r2SCAN+rVV10 predicts that In3Sb2Te (Immm) has a modulus of rigidity of 28 GPa and an elastic modulus of 73 GPa. r2SCAN gives Pd5Si (C2/m) a modulus of rigidity of 47 GPa and an elastic modulus of 129 GPa. r2SCAN gives MgSc2S4 (Fd-3m) a modulus of rigidity of 29 GPa and an elastic modulus of 78 GPa. r2SCAN+rVV10 predicts that Ba2VN3 (Cmce) has a modulus of rigidity of 34 GPa and an elastic modulus of 89 GPa. r2SCAN gives Ca3Pd4Ge4 (Immm) a modulus of rigidity of 31 GPa and an elastic modulus of 82 GPa. r2SCAN gives Ga2Te3 (gallium sesquitelluride) (Imm2) a modulus of rigidity of 17 GPa and an elastic modulus of 42 GPa. r2SCAN predicts that Pt2ZrIn (Fm-3m) has a modulus of rigidity of 25 GPa and an elastic modulus of 71 GPa. r2SCAN gives Hf4NiP (I422) a modulus of rigidity of 53 GPa and an elastic modulus of 143 GPa. r2SCAN predicts that LuSnSbO6 (P312) has a modulus of rigidity of 83 GPa and an elastic modulus of 214 GPa. r2SCAN predicts that AuAs2 (C2/c) has a modulus of rigidity of 23 GPa and an elastic modulus of 61 GPa. r2SCAN+U gives Ba2Cu3O5 (Cmmm) a modulus of rigidity of 50 GPa and an elastic modulus of 129 GPa. r2SCAN predicts that LiIO3 (lithium iodate) (P63) has a modulus of rigidity of 24 GPa and an elastic modulus of 59 GPa. Measurements on it find a shear modulus of 22.53 GPa (hexagonal, 298 K, Hill average of measured adiabatic single-crystal elastic constants) and a Young's modulus of 55 GPa. r2SCAN gives Cu2HfGa (Fm-3m) a modulus of rigidity of 44 GPa and an elastic modulus of 121 GPa. r2SCAN gives La4GeSbTe2 (P2/m) a modulus of rigidity of 32 GPa and an elastic modulus of 81 GPa. r2SCAN+rVV10 gives Sb4As2Se3 (C2/m) a modulus of rigidity of 22 GPa and an elastic modulus of 54 GPa. r2SCAN gives Ti2AlN (P63/mmc) a modulus of rigidity of 130 GPa and an elastic modulus of 311 GPa. Experiment gives it a shear modulus of 120 GPa (211 MAX phase) and a Young's modulus of 285 GPa (polycrystal, resonant ultrasound spectroscopy). r2SCAN gives VMnCoGa (P-43m) a modulus of rigidity of 97 GPa and an elastic modulus of 217 GPa. r2SCAN predicts that ScHf4N4 (I4/m) has a modulus of rigidity of 140 GPa and an elastic modulus of 347 GPa. r2SCAN+rVV10 predicts that Cu2MgGeTe4 (I-4) has a modulus of rigidity of 21 GPa and an elastic modulus of 56 GPa. r2SCAN predicts that RbScO2 (R-3m) has a modulus of rigidity of 65 GPa and an elastic modulus of 163 GPa. r2SCAN gives Ca2Ni7P4 (Pmn21) a modulus of rigidity of 72 GPa and an elastic modulus of 185 GPa. r2SCAN+rVV10 predicts that Hg2CdTe2S (Imm2) has a modulus of rigidity of 14 GPa and an elastic modulus of 38 GPa. r2SCAN predicts that Li3AuTl2 (P4/mmm) has a modulus of rigidity of 21 GPa and an elastic modulus of 53 GPa. r2SCAN+rVV10 gives AgIn2AsTe2 (I-4m2) a modulus of rigidity of 17 GPa and an elastic modulus of 45 GPa. r2SCAN+rVV10 predicts that LiCdInSe3 (Cm) has a modulus of rigidity of 14 GPa and an elastic modulus of 38 GPa. r2SCAN gives Cu2ZnSiSe4 (copper zinc silicon selenide) (I-42m) a modulus of rigidity of 31 GPa and an elastic modulus of 82 GPa. r2SCAN gives BaY2PdO5 (P4/mbm) a modulus of rigidity of 69 GPa and an elastic modulus of 180 GPa. r2SCAN+rVV10 predicts that InSnSe (R-3m) has a modulus of rigidity of 14 GPa and an elastic modulus of 38 GPa. r2SCAN+U+rVV10 predicts that Ca2Cu(PO4)2 (P-1) has a modulus of rigidity of 33 GPa and an elastic modulus of 86 GPa. r2SCAN predicts that SrNi2Ir3 (P6/mmm) has a modulus of rigidity of 87 GPa and an elastic modulus of 226 GPa. r2SCAN predicts that Fe5Ga (Cmmm) has a modulus of rigidity of 60 GPa and an elastic modulus of 160 GPa. r2SCAN gives MgPdAu4 (C2/m) a modulus of rigidity of 33 GPa and an elastic modulus of 92 GPa.